crystal  symmetry  case  method  remark  result  experimental value
Al2NP  P-4m2  on the lattice of Ga2NP  GGA-PBE  -  elastic modulus C13 68.93 GPa; elastic modulus C33 126.7 GPa; elastic modulus C44 76.74 GPa; VRH Poisson's ratio 0.229; aggregate compressional wave velocity VP 8.348 km/s; aggregate shear-wave velocity VS 4.949 km/s  -
KLaNbRuO6  F-43m  +3% uniaxial strain along [111]  SevenNet-l3i5 (machine-learned potential)  -  V/N 13.2 A^3/atom  -
Rh5B4  P6_3/mmc  +2.4% biaxial strain in the (10-10) plane, other dimensions held  PET-MAD-S 1.6 (machine-learned potential)  -  strain energy 19.53 meV atom⁻¹; average in-plane stress (tensile positive) 11.45 GPa  -
GaNbC2  P6_3mc  -  RPBE  doubtful: the gap is so narrow that the bands may be inverted  directional harmonic mean hole mass ⟨1/mh*⟩⁻¹ 0.702 m_0  -
ZrMnGa2  Cmmm  -  GGA-PBE  -  net magnetic moment μ 0.63 μB per atom  -
Sn3GeSi2N8  Pm  +1.5% biaxial strain in the (010) plane, other dimensions held  GGA-PBEsol  -  calculated bandgap 0.92 eV  -
MgPtAs2  R3m  -  DFT-LDA  -  calculated bandgap 0.00 eV  -
zinc-blende GaSb  F-43m  -  GGA-PBEsol  without LO-TO splitting  highest-frequency Γ mode without LO–TO splitting 219 cm⁻¹  highest zone-centre phonon 226 cm⁻¹ (by Raman scattering, on a bulk sample)